Simulation summary

Within HSE06@PBE, demicheleite-(Br) (bismuth sulfobromide) (under biaxial strain of -1.5% in the (100) plane) is found to have a calculated lowest direct bandgap of 2.814 eV. When BiSBr (Pnma) is measured, the smallest direct gap is 2.03 eV (film, photothermal deflection spectroscopy).
Within HSE06@PBE, CdSnBr4 (cadmium tin bromide) (C2/m) (same cell size and shape as CdSnCl4) is found to have a calculated lowest direct bandgap of 3.286 eV.